crystal & symmetry & case & experiment & theory & remark & result \\
\hline
Zr4Ni4AlGaSb2 & I-4 & - & - & PBEsol & - & G_VRH 79.78 GPa; aggregate Young's modulus Y (VRH) 200.5 GPa; highest Γ-point phonon frequency of the simulation cell 323.0 cm^-1; enthalpy of mixing ΔH_mix from the I-42d end members Zr2Ni2GaSb and Zr2Ni2AlSb 0.287 meV atom⁻¹; Poisson's ratio (Voigt–Reuss–Hill average) 0.257; isotropic aggregate VP 5.763 km s⁻¹ \\
ordered Sr2Sb0.25As0.75 & Amm2 & - & - & r²SCAN & - & average distance from As to its 9 nearest neighbors 3.409 Å \\
MgP4 & P21/c & - & volume = 19.46 Å³/atom (diffraction) & r²SCAN & - & mean atomic volume 19.6 Å3/atom \\
K2InBiCl6 & R3 & +3.38% shear strain between [11-20] and [0001] & - & PBEsol & without LO-TO splitting & top zone-centre optical mode 238 cm^-1 \\
BaSr3Au2O4I2 & Cm & - & - & r²SCAN & - & average distance from Ba to its 3 nearest neighbors 2.561 Å; average distance from Sr to its 3 nearest neighbors 2.451 Å \\
MgHfPtZn & F-43m & +0.75% biaxial strain parallel to (001) & - & PBEsol & - & lowest zone-center optical phonon frequency (negative if imaginary) 95.38 cm^-1 \\
Zr3In2Ga & P4/mmm & - & - & PBEsol & - & E_f -0.46 eV atom⁻¹ \\
SnC & P3m1 & +1.6% biaxial strain parallel to (0001) & - & r²SCAN & - & cell parameter a 3.624 Å; cell parameter along the c axis 29.00 Å; crystallographic density Dx 6.580 g/cm3; mean nearest-neighbor separation 2.193 Å; shortest Sn nearest-neighbour distance 2.190 Å; distance from tin to the furthest atom in its first coordination sphere 2.210 Å \\